r2SCAN predicts that ZnSi$_4$C$_3$N$_2$ (Cmc2$_1$, #36) has a cell volume per atom of 10.3 Å³/atom.
r2SCAN+U+rVV10 gives Cr$_2$F$_5$ (C2/c, #15) a cell volume per atom of 12.4 Å³/atom. In experiments on it, the volume is 12.85 Å³/atom (diffraction).
r2SCAN+rVV10 predicts that TaNi2Be (Fm-3m) has a cell volume per atom of 11.8 Å³/atom.
PBE predicts that Cr3Si-type Nb$_3$Sb has a cell volume per atom of 18.6 Å³/atom. In experiments on it, the volume is 18.19 Å³/atom (diffraction).
r2SCAN predicts that Pt$_2$Li (Fm$\bar{3}$m, #225) has a cell volume per atom of 14.4 Å³/atom. When Pt2Li (Fd-3m) is measured, the volume is 18.29 Å³/atom (diffraction).
r2SCAN+rVV10 gives NiHgRb$_2$Cl$_6$ (Fm$\bar{3}$m, #225) a cell volume per atom of 25.3 Å³/atom.
r2SCAN+rVV10 gives VIrO$_4$ (I4$_1$md, #109) a cell volume per atom of 10.2 Å³/atom.
PBE gives GdO (Fm$\bar{3}$m, #225) a cell volume per atom of 14.8 Å³/atom.
r2SCAN+U predicts that Tc$_2$MnMgO$_6$ (R3, #146) has a cell volume per atom of 11.0 Å³/atom.
r2SCAN+U+rVV10 predicts that VCa$_4$O$_5$ (R$\bar{3}$m, #166) has a cell volume per atom of 12.8 Å³/atom.
r2SCAN gives Ba$_3$Ge$_{15}$Si$_8$ (R3c, #161) a cell volume per atom of 23.1 Å³/atom.
PBE gives MgSr (Pm$\bar{3}$m, #221) a cell volume per atom of 36.7 Å³/atom.
r2SCAN+rVV10 gives CrMnSeS (Cm, #8) a cell volume per atom of 18.2 Å³/atom.
r2SCAN gives BePt$_3$Ti$_3$Sb$_2$ (P3m1, #156) a cell volume per atom of 18.7 Å³/atom.
r2SCAN+rVV10 predicts that Nb$_3$Cs$_2$O$_5$F$_7$ (C2/c, #15) has a cell volume per atom of 17.0 Å³/atom.
r2SCAN+rVV10 predicts that SnMn$_2$CsAs$_3$ (Pmm2, #25) has a cell volume per atom of 26.8 Å³/atom.